DFT results

Crystal  Symmetry  System  Method  Result  measured
hafnium carbodiimide  Pbcn, no. 60  -  r2SCAN, from the elastic constants  compressional wave speed in the polycrystal 4.70 km/s; polycrystalline transverse sound velocity 2.29 km/s; elastic Debye temperature 281 K  -
KLiZn3O4  Cm  (10-1) surface  DFT-r2SCAN  surface energy 0.82 J m-2  -
tin ditelluride  P3̄m1, no. 164  -  r2SCAN+rVV10  Λ50 at 300 K (phonon BTE, r2SCAN) 13.2 nm; Γ_4ph/Γ_total of heat-carrying phonons at 300 K (r2SCAN, BTE) 7.3 %  -
Ga₄GeSb₂Se  I4̄2m, no. 121  -  r2SCAN with independent particles and G0W0's gap  spread of the absorption onset energy E_onset between polarisations 0.04 eV; high-frequency dielectric constant ε∞ in the independent-particle approximation 13.43; theoretical maximum solar cell efficiency for a film 30 nm thick 6.6 %; absorption coefficient at 589 nm 27.67 per μm  -
La₃Au₃Sb₄  I4̄3d, no. 220  -  DFT-r2SCAN  shear modulus 40 GPa; Young's modulus E 102 GPa  -
Mn₃Sn(PO₄)₄  Pm, no. 6  -  r2SCAN, with a whole hole  σ_abs at the first P K-edge XAS peak (FCH) 0.715 Mb; position of the first P K-edge XANES peak (full core hole) 2152.24 eV; P K-edge E0 (first inflection, FCH) 2151.4 eV; energy of the strongest P K-edge peak (full core hole) 2152.2 eV  -
sodium metaborate  R3̄c, no. 167  temperature: 300  DFT-r2SCAN  lattice contribution to the thermal conductivity at 300 K, maximized over direction (Boltzmann equation, r2SCAN functional) 1.29 W/m·K; average LTC at 300 K excluding isotope scattering, from r2SCAN Boltzmann transport calculations 1.30 W/m·K; Γ_4ph/Γ_total of heat-carrying phonons at 300 K (r2SCAN, BTE) 22.2 %; Λ50 at 300 K (phonon BTE, r2SCAN) 4.0 nm; lattice contribution to the thermal conductivity along a at 300 K (Boltzmann transport, r2SCAN functional) 1.29 W/m·K; b-axis lattice thermal conductivity at 300 K from the Boltzmann transport equation with r2SCAN 1.29 W/m·K  -
TaCuAl  Amm2  (011) surface  DFT-r2SCAN  surface energy 2.39 J m-2  -
Cs2KMoCl6  Fm-3m  -  DFT-HSE06  ΔHf -1.79 eV/atom  -
Ti₄TaC₄  I4/m, no. 87  -  r2SCAN+rVV10  width of the hyperbolic energy window 0.00 eV; chroma √(a*² + b*²) 8; color coordinate L* 77; CIELAB a* 2; b* 8; smallest principal value of ħω_p 3.28 eV  -
Tm2MgGe2  P4/mbm  -  DFT-r2SCAN  density ρ 7.90 g cm⁻³; energy above the convex hull of competing phases -24 meV atom⁻¹; electronic DOS g(EF) 0.24 per eV per atom  -
bridgmanite (MgSiO3)  Pnma  -  an optimally tuned hybrid (PBE-based)  computed Eg,dir − Eg,fund (OT hybrid functional) 0.08 eV; tuned fraction of short-range exact exchange 34.1 %; spread of the Wannier function used for tuning 0.82 Å²  -
ZrCu₃  Pmmn, no. 59  -  DFT-r2SCAN  magnetization M 0.00 μB per atom  -
C15 ZrFe₂  Fd3̄m, no. 227  (211)-oriented surface  DFT-r2SCAN  surface energy 2.45 J m-2  -
Tl₂GeS₃  P1̄, no. 2  -  r2SCAN+rVV10  ΔHf -0.50 eV/atom  -
SrLa₂Cu₆  P6/mmm, no. 191  -  DFT-r2SCAN  compression modulus 64 GPa  -
Cd₂ZnTe₃  Cc, no. 9  -  DD-RSH-CAM with spin-orbit coupling  computed electronic band gap 1.89 eV  -
Na₂SnS₃  Cmc2₁, no. 36  -  DFT-HSE06  computed electronic band gap 3.04 eV  -
calcium pyroniobate  Fd3̄m, no. 227  -  TASK  computed electronic band gap 2.22 eV  Ca2Nb2O7 (phase not stated): band gap = 4.3 eV (powder)
Sc₂OsSn  Fm3̄m, no. 225  -  DFT-r2SCAN  density ρ 8.78 g cm⁻³; atomisation energy per atom 5.32 eV/atom; electronic DOS g(EF) 0.324 per eV per atom  -
A15 V₃Pt  -  -  OFR2  average volume per atom 13.5 Å^3/atom  volume = 13.95 Å³/atom (diffraction)
LiPt₇  Fm3̄m, no. 225  -  the Boltzmann equation for a metal (on r2SCAN's electron-phonon coupling, with PBEsol's spin-orbit correction)  electron MFP at 300 K (r²SCAN, incl. SOC correction if any) 5.0 nm; ρph(300 K) from r2SCAN with any SOC correction 15.67 μΩ cm; line resistivity at 8 nm linewidth and 300 K (square cross-section, r2SCAN with any spin-orbit coupling correction) 24.4 μΩ cm; Drude relaxation time at 300 K 9.2 fs; r2SCAN electrical resistivity anisotropy ratio (max/min, including any SOC correction) 1.00; electrical resistivity due to phonon scattering at 300 K in the direction of highest conductivity (r²SCAN plus any spin-orbit coupling correction) 15.67 μΩ cm  -
Mn3CoB4  Pm  -  DFT-r2SCAN  computed electronic band gap 0.00 eV  -
Sc2SeS2  Fddd  -  DFT-HSE06  computed electronic band gap 1.62 eV  -
CaLa4N4  I4/m  -  DFT-r2SCAN  average volume per atom 20.3 Å^3/atom  -
greenockite (cadmium sulfide)  -  temperature: 300  DFT-PBEsol  κL in the highest-conductivity direction (BTE, PBEsol, 300 K) 13.52 W/m·K; κl,avg (300 K, isotopically pure, BTE, PBEsol) 13.25 W/m·K; proportion of heat-carrying phonon scattering caused by 4-phonon interactions at 300 K (Peierls-Boltzmann equation, DFT-PBEsol) 37.4 %; PBEsol BTE phonon MFP at 50% thermal conductivity accumulation at 300 K 140.9 nm; κ_lat (a axis, 300 K, PBEsol BTE) 12.31 W/m·K; BTE-calculated LTC parallel to the b axis at 300 K using the PBEsol functional 12.31 W/m·K  thermal conductivity = 14 W/(m K) (greenockite, in the basal plane)
ytterbium(II) bromide  Pnnm, no. 58  -  DFT-r2SCAN  lattice contribution to the thermal conductivity at 300 K, maximized over direction (Boltzmann equation, r2SCAN functional) 1.15 W/m·K  -
KCu₄MgV₃O₁₃  P2₁/m, no. 11  -  PBEsol+U, on the structure from r2SCAN+U  optical dielectric constant 4.81  -
EuLu₂O₄  Pnma, no. 62  -  DFT-HSE06  computed electronic band gap 2.06 eV  -
SrSn₃Se₄  Pm, no. 6  -  r2SCAN+rVV10  shear modulus 20 GPa; Young's modulus E 49 GPa  -
Mg₂Si₂As₃P  C2, no. 5  -  DFT-HSE06  computed direct gap Eg^dir 1.84 eV; density ρ 3.29 g cm⁻³; energy above the convex hull of competing phases 3 meV atom⁻¹  -
Hf₂NbC  R3̄m, no. 166  -  DFT-r2SCAN  ΔHf -0.42 eV/atom  -